Simulation summary

Q: What does PET-MAD-S 1.6 (machine-learned potential) give for N5Ta2Ti2Zr (R3m, #160)?
A: The G_Hill is 120.3 GPa, the Hill-averaged Young's modulus is 309.2 GPa, the second-order elastic constant C11 is 370.4 GPa, the second-order elastic constant C12 is 139.6 GPa, the second-order elastic constant C13 is 191.0 GPa and the second-order elastic constant C33 is 378.1 GPa.

Q: What does PBEsol give for Ta2O5 (Pmmn) (+1.2% biaxial strain in the (001) plane)?
A: The maximum distance from Ta to its first-shell neighbors is 2.221 Å and the lattice strain perpendicular to the (001) planes is -0.165 %.

Q: What does PET-OMat-S (machine-learned potential) give for TaWCrC (P-3m1)?
A: The second-order elastic constant C44 is 41.06 GPa, the Voigt-Reuss-Hill Poisson ratio ν_VRH is 0.341, the aggregate compressional wave velocity VP is 4.662 km s⁻¹, the transverse wave speed cT in a polycrystalline solid is 2.291 km s⁻¹ and the θD from elastic constants is 322.1 K.

Task: estimate the PBE+U result for Cu3Gd3Sb4 (I-43d, #220).
Answer: largest local magnetic moment (spin contribution) 6.920 μB

Task: estimate the PBEsol result for InGaScAlO6 (Cm).
Answer: shortest O–neighbor distance in the first coordination shell 1.800 Å and maximum distance from O to its first-shell neighbors 2.132 Å

Experimentally, CaMg2 (P63/mmc) has a formation enthalpy of -42 kJ/mol (C14 Laves).
Q: What does MACE-MPA-0 (machine-learned potential) give for CaMg2 (P63/mmc, #194)?
A: The formation energy is -0.12 eV per atom.

Q: What does PBEsol give for SrMnCO2 (Pmmm)?
A: The density of states within about 0.4 eV of the Fermi energy is 0.395 states/eV per atom and the largest local magnetic moment (spin contribution) is 1.850 μB.

Task: estimate the r²SCAN result for CuInSn (P3m1, #156).
Answer: theoretical band gap 0.00 eV

Task: estimate the PBE result for Cu (Fm-3m).
Answer: density of states within about 0.2 eV of the Fermi energy 0.297 states/eV per atom and ⟨vF⟩ 10.92 10⁵ m/s

Task: estimate the r²SCAN result for TiWC (P3m1) (-2% biaxial strain in the (10-10) plane).
Answer: density of states within about 0.2 eV of the Fermi energy 0.261 states/eV per atom, ⟨vF⟩ 2.436 10⁵ m/s, strain energy Es 16.34 meV per atom and ⟨σ∥⟩ (tension positive) -10.51 GPa

Task: estimate the HSE06@PBE result for a sheet of In2GaSe3 (+1% uniaxial strain along a shortest lattice vector, other dimensions held).
Answer: conduction band minimum below the vacuum level 3.93 eV

Q: What does PBEsol give for Ba3Pb3S16V4 (C2/m, #12)?
A: The cell volume per atom is 24.9 Å³ per atom.

Q: What does PBEsol give for a sheet of ZrSn2S6?
A: The conduction band minimum below the vacuum level is 5.67 eV.

Task: estimate the PET-OMat-S (machine-learned potential) result for Al2InN8Sb5 (I-4m2, #119) (remark: without LO-TO splitting).
Answer: ω_max(Γ) 620 cm-1

In experiments on Ag (Fm-3m), the volume is 17.06 Å³/atom (diffraction).
Task: estimate the SevenNet-l3i5 (machine-learned potential) result for Ag.
Answer: cell volume per atom 18.1 Å³ per atom

Task: estimate the MACE-MPA-0+D3(BJ) (machine-learned potential) result for Sn2LaTaO6 (R-3).
Answer: softest optical mode frequency at q = 0 (negative if unstable) -70.72 cm-1

In the lab, CuAlO2 (P63/mmc) shows a volume of 9.99 Å³/atom (diffraction).
Task: estimate the PET-OMAD-S (machine-learned potential) result for 2H-CuAlO2 (P63/mmc).
Answer: cell volume per atom 9.9 Å³ per atom

Q: What does revPBE give for cubic AlBiO3?
A: The formation energy is -1.80 eV per atom.

Q: What does PBEsol give for CGeSi2 (Cm, #8) (at 16 GPa)?
A: The cell volume per atom is 13.5 Å³ per atom.

Task: estimate the PBE result for AsCaIMg (Pmm2, #25).
Answer: θD from elastic constants 124.8 K

Q: What does MACE-MPA-0 (machine-learned potential) give for CoCu (P-3m1)?
A: The B0 is 159 GPa.

Task: estimate the PET-OMAD-S (machine-learned potential) result for AuInP2 (R3m, #160).
Answer: second-order elastic constant C44 6.77 GPa, Voigt-Reuss-Hill Poisson ratio ν_VRH 0.431, aggregate compressional wave velocity VP 3.756 km s⁻¹, transverse wave speed cT in a polycrystalline solid 1.310 km s⁻¹ and θD from elastic constants 156.4 K

Experiment gives unstrained HgS (cinnabar, P3121) a highest zone-centre phonon of 347.6 cm⁻¹ (powder, Raman spectroscopy).
Q: What does PET-MAD-S 1.6 (machine-learned potential) give for HgS (P63mc, #186) (+2.25% (0001) biaxial strain) (remark: without LO-TO splitting)?
A: The ω_max(Γ) is 265 cm-1.

Q: What does PBEsol give for HfSe8Sn3 (I-42m, #121)?
A: The density of states within about 0.4 eV of the Fermi energy is 0.282 states/eV per atom.

Q: What does MACE-MPA-0 (machine-learned potential) give for CoFe2Ni (P4/mmm, #123) (+1% (001) biaxial strain)?
A: The strain energy Es is 1.074 meV per atom and the ⟨σ∥⟩ (tension positive) is 1.533 GPa.

In experiments on unstrained C (phase not stated), the band gap is 5.4 eV.
Q: What does vdW-DF2 give for C (R-3m) (+0.5% uniaxial strain along [1-100])?
A: The theoretical band gap is 0.00 eV.

Q: What does MACE-MPA-0 (machine-learned potential) give for FeMnNiPt (Cmmm, #65) (remark: without LO-TO splitting)?
A: The ω_max(Γ) is 237 cm-1.

Q: What does PET-OMat-S (machine-learned potential) give for NaCl-type MgSe?
A: The energy relative to zinc blende is 17.80 meV per atom.

Q: What does LDA give for δ1-MoN?
A: The density of states within about 0.2 eV of the Fermi energy is 0.521 states/eV per atom and the ⟨vF⟩ is 6.493 10⁵ m/s.

Q: What does PBE give for Pb2CuZnO4 (P4/mmm)?
A: The volumetric mass density is 7.648 g/cc, the mean NN distance is 2.043 Å, the unit cell dimension a is 3.861 Å, the unit cell dimension c is 8.845 Å and the mean Zn-site bond distance (CN = 2) is 1.770 Å.

Q: What does LDA give for HfTiV2O8 (Imm2) (+0.8% biaxial strain in the (001) plane)?
A: The maximum distance from V to its first-shell neighbors is 1.981 Å and the lattice strain perpendicular to the (001) planes is -0.600 %.

Task: estimate the PET-OMAD-S (machine-learned potential) result for TaP (I41md) (+3.38% shear strain between [100] and [001]).
Answer: strain energy Es 5.782 meV per atom and stress in shear 3.580 GPa